Computed values

Within HSE06, orthorhombic copper magnesium vanadium oxide CuMg30VO32 (Pmmm) is found to have a largest magnitude of the magnetisation integrated over one V-centred atomic sphere of 1.51 μB. Within r2SCAN, beta-K2CrO4 is found to have a Vzz at the Cr nucleus of -0.71 ×10²¹ V/m², a (Vxx − Vyy)/Vzz at the Cr site of 0.53, a Cr quadrupolar coupling magnitude of 2.56 MHz and a maximum chromium nuclear quadrupole resonance (NQR) frequency of 1.34 MHz. As measured, K2CrO4 (Pnma) has a field gradient asymmetry of 0.43 (for Cr, at 295 K, by nuclear magnetic resonance) and a quadrupole coupling of 1.76 MHz (for Cr, for ⁵³Cr, at 295 K, by nuclear magnetic resonance). rhombohedral lanthanum cobalt carbide La3Co7C2 (R-3m) was studied in r2SCAN, where its number of 5d electrons per lanthanum atom in filled states equals 2.6, its lanthanum 5d band centre (filled states only, Fermi level at zero) equals -2.54 eV, its number of 4f electrons per lanthanum atom in filled states equals 0.3, its lanthanum 4f band centre (filled states only, Fermi level at zero) equals -1.53 eV, its number of 3d electrons per cobalt atom in filled states equals 7.8 and its cobalt 3d band centre (filled states only, Fermi level at zero) equals -1.71 eV. triclinic C23H24Cl2CoN5O2P (P1) was studied in HSE06, where its calculated minimum direct band gap equals 3.86 eV.